{"formula": "Sc3InN4", "sg": "#47", "xc": "r2SCAN+rVV10", "elastic Debye temperature [K]": 749.1}
{"formula": "AlGa2N3", "sg": "#156", "xc": "r2SCAN", "elastic Debye temperature [K]": 707.7}
{"formula": "4H-silicon carbide", "sg": "#186", "case": "initial structure: P63mc", "xc": "PBE", "elastic Debye temperature [K]": 1144, "experiment": "Debye temperature = 1300 K (4H, 300 K)"}
{"formula": "In3GaNAs3", "sg": "#25", "xc": "MACE-MPA-0 (machine-learned potential)", "elastic Debye temperature [K]": 231.3}
{"formula": "zinc-blende cadmium telluride", "sg": "#216", "xc": "MACE-MPA-0 (machine-learned potential)", "elastic Debye temperature [K]": 148.4, "experiment": "Debye temperature = 160 K (zincblende, calorimetric, low-temperature limit)"}
{"formula": "cubic HfO2", "sg": "Fm-3m", "xc": "SevenNet-0 (machine-learned potential)", "elastic Debye temperature [K]": 472.0, "experiment": "HfO2 (P21/c): Debye temperature = 484 K (polycrystal, from elastic constants, from sonic-resonance elastic moduli)"}
{"formula": "Hf3MoN4", "sg": "#65", "xc": "PBEsol", "elastic Debye temperature [K]": 543.3}
{"formula": "WGe", "sg": "P-6m2", "xc": "PBEsol", "elastic Debye temperature [K]": 374.2}
{"formula": "ReNiBi", "sg": "#216", "xc": "RPBE", "elastic Debye temperature [K]": 168.6}
{"formula": "Sn5GeC4", "sg": "Imm2", "xc": "PET-MAD-S 1.6 (machine-learned potential)", "elastic Debye temperature [K]": 392.0}
{"formula": "RuNb3O8", "sg": "#71", "xc": "LDA", "elastic Debye temperature [K]": 578.9}
{"formula": "SiSn", "sg": "#44", "xc": "SevenNet-0 (machine-learned potential)", "elastic Debye temperature [K]": 216.0}
{"formula": "Be2ZnCd3SSe5", "sg": "P3m1", "xc": "PBE", "elastic Debye temperature [K]": 238.4}
{"formula": "CaPdCoP2", "sg": "I-4m2", "xc": "PET-OMat-S (machine-learned potential)", "elastic Debye temperature [K]": 434.8}
{"formula": "Ge7C3", "sg": "#44", "xc": "SevenNet-l3i5 (machine-learned potential)", "remark": "doubtful: it relaxed to a cell whose proportions differ from the given one's by over 8%", "elastic Debye temperature [K]": 338.9}
{"formula": "RuMoN2", "sg": "#166", "xc": "PBE", "elastic Debye temperature [K]": 446.0}